* tetragonal CaSi2 in P42/mnm: PET-OMat-S (machine-learned potential) volume 31.6 Å³/atom; vs measured: CaSi2 (P-3m1): volume 22.25 Å³/atom (diffraction)
* orthorhombic RbAuO2 in Cmcm: MACE-MPA-0 (machine-learned potential) volume 23.3 Å³/atom; vs measured: volume 20.89 Å³/atom (diffraction)
* TaReTe4 in Pmma: rev-vdW-DF2 volume 25.9 Å³/atom
* monoclinic K2BaCd2Te4 in C2/m: DFT (PBEsol) volume 37.6 Å³/atom
* rhombohedral Ga4AlPN6 in R3: r2SCAN+rVV10 volume 11.1 Å³/atom
* orthorhombic PbSn2Se3 in Immm, ε_biax = +1.5% in the (001) plane: hybrid DFT (HSE06) volume 28.5 Å³/atom
* rhombohedral Nb2Mo5 in R-3m: optPBE-vdW volume 16.5 Å³/atom
* Al4B2N2As3P in P1, at 10 GPa: hybrid DFT (HSE06) volume 13.8 Å³/atom